Computed values

r²SCAN gives Mo3 Nb2 Zr1 in P4/mmm, No. 123 (at the lattice parameters of TiNb2Mo3) a phonon resistivity ρph perpendicular to c at T = 300 K of 8.121 micro-ohm cm, a c-axis ρe-ph at 300 K of 10.24 micro-ohm cm, a total EPC strength λ of 0.468 and a 300 K electron mean free path of 7.676 nm.

GGA-PBEsol gives Sr2ZnO2Cl2 in I4/mmm an atomic volume of 17.6 Å³ per atom.

GGA-PBEsol predicts that Ni4PtAl5 in P4/mmm has a single-crystal elastic constant C33 of 220.4 GPa, a single-crystal elastic constant C44 of 116.4 GPa and a Voigt-Reuss-Hill Poisson ratio ν_VRH of 0.340.

Measurements on InPO4 (Cmcm) find a volume of 11.75 Å³/atom (diffraction). GGA-PBEsol predicts that indium orthophosphate in I41/amd, No. 141 has an atomic volume of 11.1 Å³ per atom.

BEEF-vdW gives C1 Nb2 Se2 in C2/m, No. 12 a theoretical energy gap of 0.00 eV.

PET-MAD-S 1.6 (machine-learned potential) gives IrRhCuSi in F-43m an atomic volume of 12.6 Å³ per atom.

MACE-MPA-0 (machine-learned potential) gives YTaN2O in Ima2 an atomic volume of 12.7 Å³ per atom.

AM05 predicts that Mg3Sc2Os in P4/mmm has an atomic volume of 20.6 Å³ per atom.